Computed values

- M-yttrium tantalate (C2/c, monoclinic): PBE (remark: doubtful: it includes the strain energy of another functional's geometry) formation energy per atom -3.33 eV/atom; vs measured: formation enthalpy = -2067 kJ/mol, or -3.571 eV/atom (powder, 298 K, oxide melt solution calorimetry)
- molybdenum nickel silicide MoNiSi (F-43m, cubic): MACE-MPA-0 (machine-learned potential) formation energy per atom 0.01 eV/atom
- IrCo₂Ni intermetallic (P3m1, trigonal): PBE formation energy per atom 0.06 eV/atom
- chromium tungsten nitride CrW₃N₄ (R-3m, rhombohedral): MACE-MPA-0 (machine-learned potential) (remark: doubtful: it relaxed to a cell whose proportions differ from the given one's by over 8%) formation energy per atom -0.11 eV/atom
- ZrTaSi4 (F222): PET-OMAD-S (machine-learned potential) formation energy per atom -0.61 eV/atom
- lanthanum barium niobium oxide LaBa₂NbO₆ (P4/mmm, tetragonal): MS2 (remark: doubtful: it includes the strain energy of another functional's geometry) formation energy per atom -2.97 eV/atom
- NaLiSnMoO6 (R3): PBEsol formation energy per atom -1.94 eV/atom
- lithium europium neodymium silicide Li₈Eu₂Nd₅Si₁₀ (Cmmm, orthorhombic): PBE+U formation energy per atom -0.52 eV/atom
- Ca₂PF (R-3m, rhombohedral): LDA (remark: doubtful: it includes the strain energy of another functional's geometry) formation energy per atom -2.10 eV/atom
- delafossite EuCuO₂: r2SCAN (remark: doubtful: it includes the strain energy of another functional's geometry) formation energy per atom -2.23 eV/atom
- Sn2S3Se (P3m1): PBE+D3(BJ) formation energy per atom -0.48 eV/atom
- indium gallium phosphide InGa₇P₈ (P3m1, trigonal): LDA formation energy per atom -0.37 eV/atom
- YHf₂V intermetallic (Pmm2, orthorhombic): PBE formation energy per atom 0.31 eV/atom
- InGaAl8As10 (Cm): PET-MAD-S 1.6 (machine-learned potential) formation energy per atom -0.57 eV/atom
- SnGe5Si2 (P3m1), P3m1 order with 10% unlike pairs: AM05 formation energy per atom 0.06 eV/atom
- silver thallium cobalt fluoride AgTl₂CoF₆ (C2/m, monoclinic): PBE+U formation energy per atom -1.98 eV/atom